Calculated properties

Compound; Symmetry; Case; Method; Remark; Result; measured
WGeSi; I4mm; +2% biaxial strain in the (001) plane; GGA-PBEsol; -; "density of states within about 0.2 eV of the Fermi level 0.158 states/eV per atom; mean Fermi velocity 4.651 10⁵ m/s"; -
InBN2; Pmm2; -; rev-vdW-DF2; -; volume 13.6 Å³ per atom; -
MoWS4; P-3m1; -; PET-MAD-S 1.6 (machine-learned potential); doubtful: it includes the strain energy of another functional's geometry; formation energy -0.96 eV per atom; -
LuLaRu6Ge4; P6/mmm; pressure: 3 GPa; GGA-PBE; -; volume 17.2 Å³ per atom; -
Hg3S2Se; C2; (001) in-plane biaxial strain of +2%; PBE+D3(BJ); -; volume 25.3 Å³ per atom; -
HfTiNbN3; P3m1; -1.6% biaxial strain in the (0001) plane; GGA-PBE; -; volume 10.5 Å³ per atom; -
Pb3Ti2SnO9; P4/mmm; pressure: 3 GPa; GGA-PBEsol; -; mean electron effective mass 0.68 electron masses; -
Ga2AlP3; I-4m2; at 4 GPa; GW (G0W0@PBE); -; calculated smallest direct gap 2.450 eV; -
Sn3GeSi2N8; Pm; -; SevenNet-0 (machine-learned potential); -; lowest optical phonon at the zone centre (negative if imaginary) 64.74 cm⁻¹; -
MgCdTe2; R3m; -; GW (G0W0@PBE); -; calculated smallest direct gap 2.271 eV; -
CsCl-type RuGa; -; -; r²SCAN; -; volume 13.5 Å³ per atom; volume = 13.64 Å³/atom (diffraction)
CdZnO2; R-3m; -; AM05; -; volume 11.4 Å³ per atom; -
NiZnO2; P1; -; HSE06; -; calculated band gap 2.33 eV; -
yavapaiite-type BaGeP2O8; C2/m; -; HSE06@PBE; -; calculated smallest direct gap 6.483 eV; -
Li3Pb; Fm-3m; on the lattice of Li3Ge; GGA-PBE; -; "density of states within about 0.2 eV of the Fermi level 0.268 states/eV per atom; mean Fermi velocity 9.365 10⁵ m/s"; -
calcium titanate (CaTiO3); Pnma; -; LDA; -; hole mass (harmonic mean over directions) 0.733 m_e; -